Relaxed structures from a DFT study of interstitial Cl in Y3Al5O12 (Ia-3d)

They can include metastable forms and reference structures, such as a clean host or a free molecule. Learned potentials proposed many of the starting structures, and made any amorphous part.

A periodic cell (Al20ClO48Y12, charge +2, atomic moments summing to 0.9 μB), relaxed in r2SCAN with forces of up to 0.22 eV/Å left:
81
Lattice="6.0052 6.0052 -6.0052 6.0052 6.0052 6.0052 6.0052 -6.0052 -6.0052" pbc="T T T"
O 11.633 0.587 -10.223
Al 10.451 -0.008 -9.053
Al 9.065 2.931 -9.032
O 13.222 2.403 -8.661
O 9.338 1.216 -8.408
Al 12.018 3.031 -7.535
O 8.412 3.59 -7.201
O 7.74 -0.351 -6.65
O 11.29 1.841 -6.478
O 6.552 -4.24 -6.351
O 12.618 4.227 -6.375
Al 11.843 0.057 -6.206
Al 8.94 -1.486 -6.041
Y 8.945 1.499 -6.002
Y 14.965 4.504 -5.982
Al 17.879 6.015 -5.974
Al 9.165 4.5 -5.844
O 7.82 5.641 -5.708
O 6.58 1.799 -5.646
O 10.153 -0.348 -5.478
O 13.756 6.391 -5.363
O 8.368 -2.599 -4.796
O 14.363 2.593 -4.753
O 9.633 3.316 -4.722
Y 6.003 -2.985 -4.522
O 12.101 0.796 -4.458
Al 5.972 3.004 -4.495
Y 11.967 3.099 -4.5
O 6.381 -0.586 -4.246
O 11.593 5.409 -4.218
O 8.622 1.211 -3.616
O 15.311 4.79 -3.611
O 9.331 7.201 -3.629
O 4.748 2.388 -3.354
O 7.207 3.625 -3.397
O 13.216 8.477 -3.316
Y 4.579 0.061 -3.052
Al 8.965 -2.979 -3.007
Al 7.506 -0.003 -3.014
Y 10.472 -0.006 -2.963
Al 8.981 2.967 -2.976
Al 14.976 3.019 -2.986
Y 7.468 6.032 -2.969
Al 10.471 6.009 -2.995
Y 13.463 6.018 -2.992
O 4.816 -2.419 -2.673
O 10.763 2.371 -2.61
O 13.2 3.566 -2.627
O 8.621 -1.21 -2.39
O 9.341 4.788 -2.401
O 2.651 1.052 -2.163
O 5.568 5.359 -1.853
Al 1.924 -0.625 -1.793
O 6.385 0.62 -1.795
O 11.588 6.621 -1.79
Y 5.983 3.004 -1.511
Al 11.984 2.964 -1.495
Y 11.848 8.955 -1.475
O 8.346 2.641 -1.219
O 3.567 3.365 -1.22
O 9.556 8.638 -1.213
O 7.712 6.403 -0.694
O 4.264 -0.374 -0.578
O 10.14 0.373 -0.588
O 11.38 4.22 -0.392
Y 9.043 4.505 -0.099
Al 6.022 0.027 -0.006
Al 8.942 1.512 0.003
Al 11.983 6.002 -0.02
Al 8.944 7.501 -0.008
Y 3.06 1.573 0.091
O 5.417 1.821 0.372
O 6.568 4.282 0.379
O 11.318 10.215 0.425
O 10.178 6.37 0.586
O 9.571 2.657 1.188
Al 5.997 3.031 1.525
Cl 7.442 5.971 2.01
O 4.736 3.599 2.615
O 8.816 4.744 2.644
O 6.197 5.293 4.317

A periodic cell (Al20ClO48Y12, atomic moments summing to 0.9 μB), relaxed in r2SCAN:
81
Lattice="6.0052 6.0052 -6.0052 6.0052 6.0052 6.0052 6.0052 -6.0052 -6.0052" pbc="T T T"
O 11.576 0.643 -10.187
Al 10.441 0.036 -8.969
O 13.192 2.507 -8.693
O 9.315 1.257 -8.398
Al 11.968 3.121 -7.526
O 8.274 3.431 -7.261
O 7.721 -0.318 -6.605
O 10.563 2.81 -6.478
O 6.512 -4.196 -6.358
O 12.238 1.676 -6.424
O 12.657 4.331 -6.396
Al 9.473 4.213 -6.192
Al 8.974 -1.407 -6.014
Y 14.905 4.531 -5.993
Y 8.786 1.571 -5.898
O 6.503 1.87 -5.617
O 10.172 -0.222 -5.419
Cl 7.785 5.466 -5.3
O 13.716 6.441 -5.342
O 8.401 -2.563 -4.816
O 14.368 2.66 -4.752
O 9.448 3.444 -4.598
Y 5.99 -2.938 -4.513
Y 11.929 3.01 -4.535
Al 5.9 3.087 -4.472
O 6.361 -0.536 -4.233
O 12.314 0.589 -4.151
O 11.56 5.423 -4.225
O 8.554 1.268 -3.561
O 15.316 4.833 -3.582
O 9.329 7.284 -3.596
O 13.159 8.426 -3.36
O 4.706 2.44 -3.349
O 7.093 3.655 -3.298
Al 8.971 -2.939 -3.007
Al 7.45 0.038 -2.979
Y 4.463 0.059 -3.026
Y 10.428 0.08 -2.994
Al 14.943 3.05 -2.993
Al 10.437 6.035 -3
Y 13.445 6.053 -2.991
Al 8.907 3.077 -2.934
O 4.777 -2.265 -2.76
Y 7.435 6.171 -2.754
O 10.73 2.427 -2.598
O 13.162 3.644 -2.632
O 8.599 -1.171 -2.404
O 2.572 1.258 -2.338
O 9.296 4.868 -2.322
O 6.342 0.684 -1.781
O 11.573 6.651 -1.782
O 5.558 5.444 -1.718
Y 5.951 3.046 -1.495
Al 11.956 3.038 -1.502
Y 11.95 9.085 -1.487
O 8.322 2.698 -1.176
O 3.567 3.45 -1.208
O 9.532 8.668 -1.201
O 4.249 -0.305 -0.653
O 10.058 0.434 -0.615
O 7.868 6.296 -0.528
O 11.365 4.263 -0.366
Al 5.99 0.054 0.001
Al 11.725 0.111 -0.016
Y 3.058 1.606 -0.018
Al 8.886 1.561 0.035
Y 9.036 4.515 0.045
Al 11.947 6.055 0
Al 8.985 7.547 0.048
Al 5.994 5.934 0.098
O 5.337 1.826 0.384
O 6.55 4.219 0.404
O 11.261 10.288 0.389
O 10.205 6.421 0.643
O 9.554 2.654 1.232
Al 5.946 3.019 1.531
O 8.565 4.84 2.423
O 4.74 3.666 2.639
Al 8.955 3.032 3.009
Al 7.442 6.032 3.085
O 6.246 5.471 4.271

A periodic cell (Al20ClO48Y12, charge +5), relaxed in HSE06 with forces of up to 0.11 eV/Å left:
81
Lattice="6.0052 6.0052 -6.0052 6.0052 6.0052 6.0052 6.0052 -6.0052 -6.0052" pbc="T T T"
Al 11.978 0.014 -11.949
O 11.596 0.663 -10.223
Al 10.454 0.06 -9.056
Al 9.073 -2.702 -8.797
O 13.227 2.409 -8.588
O 9.327 1.227 -8.37
Al 12.005 3.006 -7.481
O 8.259 3.507 -7.174
O 7.798 -0.365 -6.628
O 6.704 -4.241 -6.381
O 11.396 1.794 -6.325
O 12.566 4.269 -6.338
Al 11.861 -0.063 -6.213
Al 6.023 -0.048 -6.02
Y 8.953 1.491 -5.97
Y 15.074 4.568 -6.025
Al 8.979 -1.471 -5.923
Al 8.888 4.507 -5.819
O 6.554 1.764 -5.617
O 10.223 -0.328 -5.375
O 13.862 6.386 -5.35
O 7.731 5.645 -5.224
O 14.186 2.232 -4.897
O 9.561 3.362 -4.752
O 8.37 -2.58 -4.712
Y 6.021 -3.014 -4.493
Al 5.922 2.972 -4.477
Y 11.75 3.233 -4.502
O 11.528 5.471 -4.293
O 6.394 -0.611 -4.211
O 12.425 0.781 -4.216
O 8.652 1.191 -3.596
O 15.318 4.839 -3.645
O 9.325 7.236 -3.51
O 13.211 8.41 -3.351
O 4.611 2.416 -3.344
O 7.153 3.529 -3.34
Y 4.602 -0.058 -3.109
Al 15.066 8.904 -3.095
Al 8.962 -2.936 -2.971
Al 7.514 0.004 -2.98
Y 7.429 5.956 -3
Al 10.45 5.992 -2.986
Y 13.454 6.085 -2.98
Y 10.511 -0.027 -2.925
Al 8.947 2.944 -2.947
O 13.241 3.581 -2.725
O 4.779 -2.417 -2.617
O 10.798 2.377 -2.626
O 9.337 4.76 -2.395
O 8.651 -1.169 -2.322
Al 2.022 -0.859 -2.008
O 5.523 5.342 -1.866
O 6.309 0.568 -1.769
O 11.577 6.599 -1.78
Y 5.989 2.961 -1.479
Al 12.049 2.964 -1.506
Y 11.921 8.952 -1.474
O 8.353 2.59 -1.195
O 9.611 8.726 -1.2
O 3.544 3.317 -1.093
O 3.499 -0.289 -1.031
O 7.739 6.302 -0.667
O 10.23 0.36 -0.612
O 11.432 4.184 -0.376
Al 9.12 7.329 -0.395
Al 6.201 0.09 0.036
Al 9.042 1.5 -0.008
Y 9.012 4.415 -0.042
Y 3.009 1.539 0.282
O 5.396 1.751 0.388
O 6.543 4.252 0.356
O 11.338 10.214 0.416
O 10.188 6.33 0.554
O 9.645 2.62 1.185
Al 5.988 3.03 1.522
Cl 7.877 6.888 1.782
O 8.672 4.705 2.448
O 4.765 3.625 2.649
O 8.299 7.15 3.187
O 6.355 5.361 4.3

A periodic cell (Al20ClO48Y12, charge +4, net moment 1 μB), relaxed in HSE06 with forces of up to 0.14 eV/Å left:
81
Lattice="6.0052 6.0052 -6.0052 6.0052 6.0052 6.0052 6.0052 -6.0052 -6.0052" pbc="T T T"
Al 11.956 0.004 -11.943
O 11.604 0.662 -10.215
Al 10.466 0.03 -9.053
O 13.202 2.43 -8.622
O 9.335 1.205 -8.373
Al 11.971 3.019 -7.509
O 8.284 3.505 -7.097
O 7.776 -0.36 -6.635
O 6.679 -4.239 -6.376
O 11.373 1.798 -6.373
O 12.474 4.307 -6.396
Al 11.87 -0.029 -6.221
Al 8.972 -1.507 -6.035
Y 8.964 1.478 -5.964
Y 15.024 4.508 -6.006
Al 8.971 4.497 -5.743
O 6.562 1.759 -5.617
O 10.209 -0.368 -5.459
O 13.841 6.389 -5.366
O 7.75 5.643 -5.261
O 8.387 -2.569 -4.751
O 14.361 2.655 -4.819
O 9.635 3.321 -4.723
Y 6.015 -3 -4.511
Al 5.956 2.98 -4.487
Y 11.9 3.194 -4.516
O 11.532 5.479 -4.295
O 6.383 -0.609 -4.209
O 12.257 0.794 -4.243
O 8.662 1.172 -3.606
O 15.333 4.852 -3.643
O 9.331 7.247 -3.566
O 7.186 3.547 -3.36
O 4.688 2.376 -3.35
O 13.227 8.435 -3.34
Y 4.621 0.042 -3.11
Al 14.993 3.185 -3.059
Al 15.065 8.838 -3.11
Al 8.971 -2.958 -2.97
Al 7.521 -0.01 -2.987
Al 8.98 2.937 -2.97
Y 7.453 6.019 -2.985
Al 10.461 6.028 -2.988
Y 13.465 6.035 -2.975
Y 10.495 -0.037 -2.894
O 4.745 -2.438 -2.663
O 13.193 3.633 -2.688
O 10.797 2.374 -2.617
O 9.341 4.785 -2.418
O 8.639 -1.194 -2.326
O 5.564 5.338 -1.872
Al 2.07 -0.849 -1.839
O 6.335 0.605 -1.783
O 11.607 6.594 -1.788
Y 5.977 2.999 -1.5
Al 12.035 2.969 -1.507
Y 11.887 8.932 -1.465
O 8.364 2.603 -1.223
O 3.476 3.266 -1.238
O 9.596 8.651 -1.215
O 3.613 -0.306 -0.954
O 10.227 0.361 -0.609
O 7.729 6.371 -0.627
O 11.414 4.201 -0.382
Y 9.068 4.47 -0.16
Al 8.979 7.512 -0.054
Al 6.171 0.104 0.026
Al 9.025 1.5 -0.024
Al 12.013 5.98 -0.016
Y 3.002 1.567 0.234
O 5.398 1.792 0.371
O 6.591 4.284 0.385
O 11.343 10.209 0.414
O 10.163 6.349 0.606
O 9.617 2.648 1.157
Al 6.003 3.046 1.52
Cl 7.683 6.394 1.951
O 4.773 3.626 2.648
O 8.767 4.694 2.575
O 8.221 6.997 3.261
O 6.365 5.326 4.302

A periodic cell (Al20ClO48Y12, charge +1), relaxed in HSE06 with forces of up to 0.18 eV/Å left:
81
Lattice="6.0052 6.0052 -6.0052 6.0052 6.0052 6.0052 6.0052 -6.0052 -6.0052" pbc="T T T"
O 11.664 0.683 -10.264
Al 10.531 0.07 -9.057
O 13.251 2.449 -8.689
O 9.385 1.264 -8.461
Al 12.044 3.114 -7.587
O 8.446 3.458 -7.277
O 7.795 -0.314 -6.649
O 11.376 1.955 -6.454
O 6.641 -4.155 -6.416
O 12.671 4.277 -6.44
Al 11.968 0.292 -6.136
Y 8.979 1.58 -6.091
Y 15.047 4.553 -6.069
Al 9.053 -1.437 -6.049
Al 9.029 4.565 -6.045
Al 6.061 0.023 -5.929
O 6.589 1.846 -5.762
O 10.232 -0.237 -5.481
O 7.802 5.689 -5.452
O 13.809 6.42 -5.422
O 8.453 -2.581 -4.838
O 14.43 2.695 -4.831
O 9.602 3.417 -4.837
Al 5.99 3.041 -4.587
Y 12.03 3.068 -4.551
Y 6.047 -2.974 -4.548
O 12.379 0.745 -4.294
O 11.669 5.364 -4.299
O 6.409 -0.563 -4.226
O 8.641 1.256 -3.671
O 15.442 4.83 -3.659
O 9.394 7.237 -3.686
O 4.801 2.415 -3.444
O 7.18 3.617 -3.43
Al 10.419 5.896 -3.219
Y 10.517 0.076 -3.075
Al 8.976 3.015 -3.068
Al 15.043 3.049 -3.058
Al 9.025 -2.95 -3.006
Y 4.505 0.034 -3.044
Al 7.537 0.046 -3.026
Y 13.582 5.964 -3.049
Y 7.49 6.054 -3.047
O 4.823 -2.329 -2.717
O 10.807 2.47 -2.679
O 13.257 3.662 -2.678
O 9.298 4.778 -2.499
O 11.91 7.309 -2.453
O 8.668 -1.15 -2.426
O 2.659 1.292 -2.437
O 6.389 0.649 -1.831
O 5.665 5.521 -1.823
O 11.358 6.204 -1.728
Y 5.997 2.919 -1.625
Al 12.041 3.045 -1.553
Y 12.167 9.315 -1.521
O 8.394 2.669 -1.269
O 3.66 3.428 -1.259
O 9.63 8.69 -1.236
O 4.231 -0.338 -0.671
O 10.231 0.434 -0.648
O 7.825 6.432 -0.648
O 11.459 4.237 -0.373
Al 6.025 -0.003 -0.069
Y 2.986 1.55 -0.077
Y 9.22 4.566 -0.143
Al 12.011 0.105 -0.036
Al 9.007 1.56 -0.035
Al 9.046 7.56 -0.028
O 5.364 1.728 0.319
O 11.43 10.322 0.334
Cl 6.666 4.24 0.525
O 10.267 6.429 0.607
O 9.675 2.717 1.126
Al 5.799 2.549 1.768
O 8.692 4.907 2.346
O 7.342 2.58 2.54
O 4.774 3.655 2.644
Al 9.048 3.087 2.909
Al 7.535 6.119 2.903
O 6.392 5.548 4.135

A periodic cell (Al20ClO48Y12, net moment 1 μB), relaxed in HSE06:
81
Lattice="6.0052 6.0052 -6.0052 6.0052 6.0052 6.0052 6.0052 -6.0052 -6.0052" pbc="T T T"
O 11.649 0.647 -10.265
Al 10.511 0.056 -9.043
O 13.238 2.458 -8.667
O 9.409 1.275 -8.431
Al 12.045 3.124 -7.569
O 8.446 3.451 -7.269
O 7.861 -0.3 -6.593
O 6.649 -4.197 -6.418
O 11.397 1.956 -6.435
O 12.672 4.296 -6.438
Al 11.994 0.288 -6.118
Y 9.015 1.582 -6.086
Y 15.024 4.571 -6.056
Al 9.09 -1.437 -6.034
Al 9.03 4.56 -6.045
Al 6.105 0.012 -5.928
O 6.591 1.842 -5.784
O 10.274 -0.237 -5.473
O 7.781 5.654 -5.47
O 13.796 6.449 -5.425
O 8.429 -2.563 -4.845
O 14.434 2.705 -4.836
O 9.605 3.409 -4.838
Al 5.998 3.037 -4.597
Y 6.046 -3.031 -4.519
Y 12.022 3.111 -4.53
O 12.394 0.752 -4.281
O 11.627 5.357 -4.329
O 6.405 -0.542 -4.214
O 8.65 1.263 -3.665
O 9.25 7.232 -3.743
O 15.381 4.858 -3.643
O 4.801 2.437 -3.445
O 7.191 3.61 -3.435
O 13.413 8.563 -3.438
Y 10.524 0.057 -3.083
Al 9.004 3.041 -3.066
Al 15.022 3.073 -3.05
Y 7.5 6.022 -3.067
Al 10.491 6.049 -3.129
Al 9.014 -2.949 -3.032
Y 4.507 0.053 -3.045
Al 7.536 0.062 -3.018
Y 13.485 6.089 -3.015
O 11.543 7.444 -2.8
O 4.83 -2.319 -2.702
O 10.814 2.478 -2.666
O 13.261 3.648 -2.665
O 9.325 4.829 -2.505
O 8.654 -1.142 -2.421
O 2.658 1.297 -2.441
O 6.384 0.67 -1.829
O 5.658 5.501 -1.812
O 11.6 5.781 -1.68
Y 5.988 2.943 -1.606
Y 12.117 9.228 -1.571
Al 12.058 3.027 -1.541
O 8.416 2.685 -1.275
O 3.669 3.428 -1.255
O 9.612 8.707 -1.252
O 4.221 -0.334 -0.684
O 10.226 0.432 -0.645
O 7.831 6.437 -0.644
O 11.479 4.144 -0.292
Y 9.258 4.575 -0.168
Al 6.006 0.014 -0.054
Al 12.011 0.064 -0.05
Y 2.979 1.543 -0.058
Al 9.011 1.573 -0.03
Al 9.044 7.575 -0.036
O 5.353 1.758 0.307
O 11.412 10.291 0.313
Cl 6.712 4.223 0.535
O 10.288 6.449 0.558
O 9.687 2.717 1.134
Al 5.814 2.529 1.801
O 8.713 4.92 2.353
O 4.753 3.735 2.582
Al 9.072 3.102 2.927
Al 7.536 6.11 2.917
O 6.389 5.504 4.13

A periodic cell (Al20ClO48Y12, charge +5), relaxed in DD-RSH-CAM with forces of up to 0.20 eV/Å left:
81
Lattice="6.0052 6.0052 -6.0052 6.0052 6.0052 6.0052 6.0052 -6.0052 -6.0052" pbc="T T T"
Al 11.978 0.017 -11.945
O 11.594 0.654 -10.221
Al 10.454 0.066 -9.056
Al 9.08 -2.679 -8.781
O 13.23 2.426 -8.592
O 9.326 1.234 -8.39
Al 12.01 3.006 -7.484
O 8.235 3.499 -7.161
O 7.796 -0.362 -6.609
O 6.694 -4.239 -6.374
O 11.407 1.799 -6.33
O 12.549 4.272 -6.339
Al 11.855 -0.061 -6.222
Al 6.02 -0.049 -6.017
Y 8.944 1.489 -5.973
Y 15.084 4.568 -6.03
Al 8.978 -1.467 -5.917
Al 8.854 4.507 -5.826
O 6.526 1.764 -5.608
O 10.22 -0.322 -5.388
O 13.878 6.388 -5.373
O 7.722 5.651 -5.219
O 14.181 2.197 -4.903
O 9.543 3.37 -4.766
O 8.389 -2.579 -4.708
Y 6.031 -3.014 -4.496
Al 5.914 2.977 -4.473
Y 11.734 3.245 -4.503
O 11.542 5.485 -4.291
O 6.392 -0.597 -4.202
O 12.424 0.797 -4.215
O 8.66 1.193 -3.582
O 15.317 4.849 -3.628
O 9.327 7.229 -3.507
O 13.209 8.421 -3.355
O 4.605 2.435 -3.333
O 7.147 3.513 -3.336
Y 4.605 -0.077 -3.1
Al 8.964 -2.94 -2.97
Al 7.522 0.004 -2.981
Al 8.948 2.95 -2.953
Y 7.428 5.954 -2.999
Al 10.456 5.994 -2.991
Y 13.458 6.092 -2.982
Y 10.518 -0.023 -2.915
O 13.25 3.561 -2.72
O 4.787 -2.437 -2.62
O 10.803 2.396 -2.627
O 9.34 4.765 -2.412
O 8.66 -1.169 -2.333
Al 2.019 -0.886 -2.004
O 5.522 5.362 -1.869
O 6.317 0.559 -1.77
O 11.583 6.583 -1.786
Y 5.997 2.964 -1.477
Al 12.055 2.959 -1.503
Y 11.906 8.937 -1.468
O 8.375 2.598 -1.199
O 9.592 8.717 -1.195
O 3.538 3.328 -1.086
O 3.465 -0.292 -1.031
O 7.742 6.296 -0.67
O 10.232 0.357 -0.605
O 11.453 4.181 -0.376
Al 9.115 7.319 -0.395
Al 6.222 0.096 0.037
Al 9.053 1.504 -0.017
Y 9.02 4.421 -0.046
Y 3.003 1.543 0.285
O 5.415 1.754 0.382
O 6.527 4.255 0.356
O 11.34 10.211 0.416
O 10.187 6.325 0.541
O 9.639 2.621 1.176
Al 5.987 3.032 1.521
Cl 7.862 6.894 1.789
O 8.689 4.682 2.473
O 4.768 3.613 2.653
Al 9.068 2.896 2.894
O 8.297 7.128 3.167
O 6.361 5.355 4.312

A periodic cell (Al20ClO48Y12, charge +4, net moment 1 μB), relaxed in DD-RSH-CAM with forces of up to 0.12 eV/Å left:
81
Lattice="6.0052 6.0052 -6.0052 6.0052 6.0052 6.0052 6.0052 -6.0052 -6.0052" pbc="T T T"
Al 11.956 0.009 -11.932
O 11.59 0.661 -10.213
Al 10.472 0.011 -9.054
O 13.181 2.475 -8.634
O 9.325 1.18 -8.403
Al 11.949 3.034 -7.513
O 8.219 3.531 -6.998
O 7.766 -0.351 -6.62
O 6.662 -4.222 -6.367
O 11.37 1.806 -6.396
O 12.43 4.314 -6.401
Al 11.866 -0.013 -6.225
Al 8.967 -1.497 -6.041
Y 8.953 1.485 -5.962
Y 15.041 4.501 -5.999
Al 8.93 4.504 -5.689
O 6.528 1.751 -5.604
O 10.202 -0.359 -5.503
O 13.853 6.384 -5.396
O 7.742 5.677 -5.229
O 8.403 -2.559 -4.753
O 14.38 2.664 -4.807
O 9.638 3.323 -4.713
Y 6.023 -2.983 -4.532
Al 5.958 2.986 -4.487
Y 11.909 3.177 -4.521
O 12.249 0.791 -4.262
O 11.556 5.495 -4.281
O 6.37 -0.599 -4.194
O 8.668 1.166 -3.601
O 15.332 4.846 -3.631
O 9.337 7.267 -3.559
O 7.194 3.53 -3.373
O 13.241 8.455 -3.357
O 4.695 2.401 -3.343
Al 15.066 8.745 -3.204
Y 4.632 0.12 -3.11
Al 14.987 3.186 -3.068
Al 8.972 -2.945 -2.962
Al 7.528 -0.015 -2.989
Al 8.982 2.933 -2.985
Al 10.468 6.048 -2.999
Y 13.453 6.003 -2.959
Y 7.454 6.058 -2.976
Y 10.511 -0.023 -2.882
O 4.698 -2.482 -2.685
O 13.197 3.62 -2.687
O 10.801 2.389 -2.613
O 9.345 4.803 -2.448
O 8.649 -1.188 -2.334
O 5.576 5.352 -1.874
Al 2.078 -0.858 -1.799
O 6.345 0.604 -1.788
O 11.605 6.597 -1.79
Y 5.994 3.015 -1.503
Al 12.039 2.973 -1.511
Y 11.892 8.935 -1.457
O 8.382 2.608 -1.247
O 3.46 3.273 -1.24
O 9.575 8.645 -1.202
O 3.589 -0.323 -0.92
O 10.237 0.357 -0.61
O 7.734 6.374 -0.646
O 11.427 4.213 -0.394
Y 9.102 4.487 -0.23
Al 9.025 1.489 -0.065
Al 6.184 0.105 0.03
Al 12.006 5.993 -0.013
Al 8.958 7.509 -0.025
Y 3 1.575 0.236
O 5.418 1.797 0.364
O 6.576 4.285 0.381
O 11.347 10.208 0.422
O 10.159 6.345 0.602
O 9.61 2.638 1.103
Al 6.001 3.05 1.518
Cl 7.637 6.278 1.984
O 4.784 3.622 2.657
O 8.901 4.59 2.674
O 8.241 6.917 3.256
O 6.379 5.333 4.33

A periodic cell (Al20ClO48Y12, charge +1), relaxed in DD-RSH-CAM with forces of up to 0.12 eV/Å left:
81
Lattice="6.0052 6.0052 -6.0052 6.0052 6.0052 6.0052 6.0052 -6.0052 -6.0052" pbc="T T T"
O 11.667 0.671 -10.268
Al 10.529 0.077 -9.063
O 13.246 2.468 -8.692
O 9.38 1.264 -8.476
Al 12.041 3.118 -7.587
O 8.455 3.452 -7.272
O 7.796 -0.316 -6.637
O 6.628 -4.158 -6.414
O 11.394 1.96 -6.449
O 12.653 4.28 -6.437
Al 9.054 -1.439 -6.051
Al 11.969 0.302 -6.14
Y 8.977 1.575 -6.089
Y 15.046 4.556 -6.068
Al 9.028 4.564 -6.048
Al 6.06 0.023 -5.929
O 6.576 1.846 -5.759
O 10.231 -0.235 -5.497
O 7.804 5.69 -5.471
O 13.815 6.417 -5.433
O 8.466 -2.583 -4.845
O 14.443 2.702 -4.832
O 9.585 3.412 -4.843
Al 5.987 3.04 -4.585
Y 6.046 -2.98 -4.547
Y 12.03 3.075 -4.548
O 12.376 0.743 -4.291
O 11.665 5.376 -4.289
O 6.403 -0.546 -4.226
O 8.642 1.253 -3.654
O 9.388 7.228 -3.676
O 15.434 4.837 -3.639
O 4.802 2.427 -3.439
O 7.179 3.596 -3.425
Al 10.424 5.908 -3.201
Y 10.515 0.076 -3.076
Al 8.981 3.014 -3.071
Al 15.041 3.05 -3.058
Al 9.023 -2.951 -3.008
Y 4.498 0.03 -3.046
Al 7.534 0.043 -3.028
Y 13.583 5.966 -3.044
Y 7.492 6.055 -3.048
O 4.825 -2.339 -2.721
O 10.817 2.482 -2.682
O 13.254 3.654 -2.674
O 2.658 1.292 -2.452
O 9.301 4.778 -2.512
O 8.668 -1.149 -2.443
O 11.909 7.297 -2.449
O 6.384 0.636 -1.834
O 5.661 5.559 -1.827
O 11.385 6.199 -1.736
Y 6.003 2.897 -1.627
Al 12.044 3.042 -1.55
Y 12.177 9.314 -1.519
O 8.414 2.662 -1.274
O 3.65 3.424 -1.258
O 9.601 8.694 -1.237
O 4.23 -0.335 -0.652
O 10.231 0.432 -0.632
O 7.826 6.442 -0.64
O 11.47 4.233 -0.373
Y 9.227 4.564 -0.159
Al 6.024 -0.003 -0.062
Y 2.982 1.55 -0.077
Al 12.011 0.1 -0.036
Al 9.01 1.56 -0.034
Al 9.044 7.564 -0.026
O 5.378 1.722 0.337
O 11.442 10.313 0.332
Cl 6.654 4.237 0.501
O 10.26 6.424 0.587
O 9.662 2.724 1.121
Al 5.819 2.564 1.768
O 8.687 4.908 2.367
O 7.346 2.588 2.545
O 4.775 3.626 2.655
Al 9.046 3.089 2.906
Al 7.531 6.121 2.905
O 6.388 5.554 4.13

A periodic cell (Al20ClO48Y12, net moment 1 μB), relaxed in DD-RSH-CAM with forces of up to 0.16 eV/Å left:
81
Lattice="6.0052 6.0052 -6.0052 6.0052 6.0052 6.0052 6.0052 -6.0052 -6.0052" pbc="T T T"
O 11.65 0.636 -10.264
Al 10.507 0.061 -9.045
O 13.233 2.479 -8.676
O 9.401 1.274 -8.444
Al 12.044 3.127 -7.571
O 8.453 3.447 -7.259
O 7.86 -0.298 -6.577
O 6.637 -4.199 -6.414
O 11.414 1.96 -6.434
O 12.657 4.296 -6.439
Al 11.994 0.296 -6.123
Y 9.019 1.583 -6.083
Y 15.023 4.569 -6.058
Al 9.087 -1.438 -6.034
Al 9.027 4.56 -6.043
Al 6.107 0.012 -5.915
O 6.582 1.841 -5.781
O 10.27 -0.235 -5.489
O 7.783 5.659 -5.483
O 13.801 6.448 -5.44
O 8.441 -2.565 -4.847
O 14.45 2.708 -4.837
O 9.59 3.407 -4.839
Al 5.999 3.037 -4.597
Y 6.032 -3.036 -4.521
Y 12.022 3.109 -4.532
O 12.394 0.741 -4.279
O 11.629 5.356 -4.326
O 6.401 -0.523 -4.208
O 9.245 7.228 -3.73
O 8.655 1.26 -3.649
O 15.382 4.859 -3.627
O 4.806 2.449 -3.443
O 7.188 3.597 -3.431
Y 10.525 0.049 -3.089
Al 9.008 3.04 -3.067
Y 7.498 6.022 -3.067
Al 10.495 6.058 -3.138
Al 9.01 -2.946 -3.032
Y 4.505 0.047 -3.043
Al 7.537 0.062 -3.017
Al 15.021 3.073 -3.05
Y 13.489 6.09 -3.029
O 11.558 7.433 -2.827
O 4.829 -2.331 -2.702
O 10.821 2.495 -2.67
O 13.258 3.635 -2.664
O 2.661 1.295 -2.453
O 9.33 4.836 -2.518
O 8.655 -1.139 -2.433
O 6.382 0.659 -1.83
O 5.658 5.535 -1.819
O 11.597 5.789 -1.67
Y 5.992 2.924 -1.606
Y 12.117 9.226 -1.574
Al 12.061 3.021 -1.538
O 8.439 2.682 -1.279
O 3.659 3.425 -1.251
O 9.592 8.703 -1.252
O 4.215 -0.331 -0.669
O 10.226 0.427 -0.629
O 7.833 6.44 -0.635
O 11.493 4.144 -0.296
Y 9.264 4.57 -0.179
Al 6.003 0.011 -0.05
Al 12.011 0.061 -0.05
Y 2.977 1.546 -0.051
Al 9.015 1.572 -0.032
Al 9.042 7.574 -0.034
O 5.366 1.75 0.315
O 11.428 10.285 0.31
Cl 6.706 4.222 0.525
O 10.282 6.442 0.548
O 9.673 2.721 1.131
Al 5.813 2.526 1.808
O 8.712 4.924 2.379
O 7.404 2.581 2.572
O 4.75 3.72 2.589
Al 9.067 3.107 2.928
Al 7.534 6.112 2.92
O 6.385 5.513 4.127
